Computed values

1. α′-Ag3In, (111) in-plane biaxial strain of -0.8%: DFT (PBE) (remark: doubtful) DOS within ~0.2 eV of EF 0.314 states/eV per atom, energy relative to the unstrained structure 0.066 meV/atom
2. NiTi2 in Fm-3m: DFT (PBEsol) DOS within ~0.2 eV of EF 1.795 states/eV per atom, average vF 2.177 10⁵ m/s
3. bismuth ferrite in R3m, under an applied pressure of 8 GPa: DFT (PBEsol) DOS within ~0.2 eV of EF 0.576 states/eV per atom, spin polarization near EF -68.52 %, largest local magnetic moment (spin contribution) 2.251 Bohr magnetons [experiment: BiFeO3 (perovskite, R3c) at ambient pressure: ordered moment 3.7 μB (for Fe, neutron diffraction)]
4. Pd2CoNiGe2Si2 in Pm: DFT (PBEsol) DOS within ~0.2 eV of EF 0.293 states/eV per atom
5. LaPt5 in P6/mmm, (0001) in-plane biaxial strain of +1.5%: DFT (PBEsol) (remark: doubtful) DOS within ~0.2 eV of EF 0.650 states/eV per atom
6. TaSiC2 in P3m1: r2SCAN meta-GGA DOS within ~0.2 eV of EF 0.179 states/eV per atom
7. TiCuSn in P63mc: DFT (PBEsol) (remark: doubtful) DOS within ~0.2 eV of EF 0.513 states/eV per atom
8. VWS2Se2, ultrathin sheet: DFT-LDA DOS within ~0.2 eV of EF 0.600 states/eV per atom
9. Ti2Mo2CN in I-4m2: DFT (PBEsol) DOS within ~0.2 eV of EF 0.801 states/eV per atom
10. Cr2CN in P-6m2: DFT (PBE) DOS within ~0.2 eV of EF 0.453 states/eV per atom
11. CaBi2Pb in P4/mmm, +0.5% uniaxial strain along [100]: WC DOS within ~0.2 eV of EF 0.583 states/eV per atom, average vF 6.816 10⁵ m/s
12. TiNiSi2 in P4/mmm: r2SCAN meta-GGA DOS within ~0.2 eV of EF 0.437 states/eV per atom, average vF 4.562 10⁵ m/s
13. Ti3SeS2 in Cm, +1.6% [100] uniaxial strain: DFT (PBEsol) (remark: doubtful) DOS within ~0.2 eV of EF 0.187 states/eV per atom
14. C11b Cr2Al in I4/mmm: r2SCAN meta-GGA DOS within ~0.2 eV of EF 0.779 states/eV per atom, average vF 2.993 10⁵ m/s
15. Pd3Ag3Ge2 in R-3m, under an applied pressure of 4 GPa: DFT (PBE) DOS within ~0.2 eV of EF 0.440 states/eV per atom
16. La2Pd3IrSi4 in P4mm, fixed La2Pd3IrGe4 cell: AM05 DOS within ~0.2 eV of EF 0.580 states/eV per atom
17. Ba3C in P63/mcm, +1% (0001) biaxial strain, out-of-plane dimension fixed: DFT (PBE) DOS within ~0.2 eV of EF 0.949 states/eV per atom
18. copper indium oxide in R3m, ε = +1.5% along [11-20], all other strain components zero: DFT (PBE) DOS within ~0.2 eV of EF 0.366 states/eV per atom, average vF 1.674 10⁵ m/s, energy relative to the unstrained structure 0.929 meV/atom, uniaxial stress (+ tensile, − compressive) 1.605 GPa
19. magnesium in Im-3m: PBE+D3 DOS within ~0.2 eV of EF 0.380 states/eV per atom, E − E_hcp 34.07 meV/atom
20. TiSi in Cmmm, +1.2% biaxial strain in the (100) plane: DFT (PBEsol) DOS within ~0.2 eV of EF 0.573 states/eV per atom, energy relative to the unstrained structure 2.253 meV/atom, average in-plane stress (tensile positive) 2.201 GPa
21. ScTaFe3Pt3 in P-4m2, +2% (001) biaxial strain, out-of-plane dimension fixed: DFT (PBE) DOS within ~0.2 eV of EF 0.614 states/eV per atom, spin polarization near EF -87.91 %, largest local magnetic moment (spin contribution) 2.302 Bohr magnetons, energy relative to the unstrained structure 14.88 meV/atom, average in-plane stress (tensile positive) 7.602 GPa
22. ordered Mg0.25Hg0.5Zn0.25O in Pmmm, under an applied pressure of 3 GPa: DFT (PBE) DOS within ~0.2 eV of EF 0.153 states/eV per atom
23. CoNi3Si4 in R3, (0001) in-plane biaxial strain of -1%: r2SCAN meta-GGA DOS within ~0.2 eV of EF 0.254 states/eV per atom
24. In4ISe2S in Cm, at 2 GPa: rev-vdW-DF2 DOS within ~0.2 eV of EF 0.432 states/eV per atom
25. FePtNi6 in P4/mmm: DFT (PBE) DOS within ~0.2 eV of EF 1.264 states/eV per atom, spin polarization near EF -67.07 %, largest local magnetic moment (spin contribution) 2.873 Bohr magnetons
26. CuIn in P4/mmm, Cmmm starting structure: DFT (PBEsol) DOS within ~0.2 eV of EF 0.363 states/eV per atom, energy per atom referenced to the P4/mmm structure -2.22 meV/atom
27. InAlPSb in R3m, +1.5% biaxial strain in the (0001) plane: DFT (PBE) DOS within ~0.2 eV of EF 0.060 states/eV per atom, energy relative to the unstrained structure 3.590 meV/atom, average in-plane stress (tensile positive) 1.502 GPa
28. NbMoSe4 in Cm, +1.5% [100] uniaxial strain: DFT-LDA DOS within ~0.2 eV of EF 0.605 states/eV per atom
29. ordered NiGe0.25Si0.75 in R3: DFT (PBE) DOS within ~0.2 eV of EF 0.361 states/eV per atom
30. bcc sodium: optB86b-vdW DOS within ~0.2 eV of EF 0.458 states/eV per atom, average vF 10.71 10⁵ m/s, G_VRH 2.69 GPa, modulus of elasticity (Hill average) 7.22 GPa, second-order elastic constant C11 8.52 GPa, second-order elastic constant C12 7.18 GPa [experiment: shear modulus 1.7 GPa (295 K, acoustic), Young's modulus 6.79 GPa (bcc), C11 7.3 GPa (300 K), C12 6.1 GPa (bcc, single crystal, 298 K)]
31. FeNiB2 in Pmn21: r2SCAN meta-GGA (remark: doubtful) DOS within ~0.2 eV of EF 0.229 states/eV per atom
32. Ag2Ga3 in P-3m1: DFT (PBE) (remark: doubtful) DOS within ~0.2 eV of EF 0.415 states/eV per atom